Computed values

crystal & space group & system & theory & remark & result & measured \\
\hline
LaNi$_2$Ge$_2$(100) surface & I4/mmm, no. 139 & 8.3 Å thick layer & LDA & - & N(E) within ~0.2 eV of E$_F$ 0.651 states/eV per atom & - \\
GaHg(001) surface & P2$_1$3, no. 198 & 11.4 Å thick layer & PBEsol & - & workfunction 4.24 eV & - \\
L10 CuNi & - & - & PBEsol & - & lattice constant a 2.465 Å; c 3.547 Å; ρ$_{calc}$ 9.418 g/cm3; mean nearest-neighbour distance 2.465 Å; minimum interatomic distance 2.465 Å & - \\
Zn$_2$SeTe & P3m1, no. 156 & neutral selenium monovacancy (site 1 of 3), 36-atom simulation cell & HSE06@PBE & - & theoretical largest energy gap near the Fermi level 1.616 eV; theoretical HOMO-LUMO gap 1.616 eV & undoped ZnSe0.5Te0.5 (alloy, F-43m): band gap 2.3 eV \\
zinc-blende GaN(110) surface & - & 4.8 Å thick layer & r2SCAN & doubtful: it includes the strain energy of another functional's geometry & surface formation energy 2.23 J/m2 & - \\
BaNiS$_2$(100) surface & P4/nmm, no. 129 & 6.5 Å thick layer & r2SCAN & - & theoretical band-gap energy 0.00 eV & - \\
HfZr2SnO8 & P-1 & - & PBEsol & - & ρ$_{calc}$ 6.722 g/cm3; mean nearest-neighbour distance 2.076 Å; lattice constant a 4.825 Å; length of lattice vector b 5.800 Å; c 5.804 Å; mean bond length at the Zr site for 6-fold coordination 2.094 Å & - \\
β-GaAlO$_3$(001) surface & - & 11.1 Å thick layer & HSE06@PBE & - & ionisation energy 8.01 eV & - \\
GaAlNP & P3m1, no. 156 & neutral interstitial copper atom, 36-atom supercell, elemental reference states & PBE & - & defect formation energy 1.78 eV & - \\
2H-AlP & - & - & GFN1-xTB (tight binding) & - & average volume per atom 21.5 Å^3/atom & - \\
Pb3GeSn2 & Imm2 & (010) surface, 13.9 Å film & PBEsol & - & surface formation energy 0.52 J/m2 & - \\
Ta$_2$NbAl$_9$ & C2/m, no. 12 & neutral tantalum monovacancy, 24-atom supercell, elemental reference states & PBE & doubtful: it includes the strain energy of another functional's geometry & defect formation energy 1.78 eV & - \\
IrO2 & Pa-3 & (001) surface, 12.2 Å film & SevenNet-0 (machine-learned potential) & - & surface formation energy 1.04 J/m2 & - \\
rutile (TiO$_2$) & - & (100) slab, 9.2 Å thick layer & PBE & - & ionisation energy 7.73 eV & TiO2 (P42/mnm): ionisation energy 7.57 eV (single crystal, (001) face, UPS work function plus XPS valence-band edge) \\
BiGaO3 & R32 & - & SevenNet-0 (machine-learned potential) & - & elastic stiffness c44 34.56 GPa; highest zone-center phonon frequency of the computed cell 562.1 cm⁻¹ & - \\
Co$_3$Ag & Pmmn, no. 59 & - & EAM (force field) & - & G$_{Hill}$ 44.46 GPa; VRH Young's modulus 122.0 GPa & - \\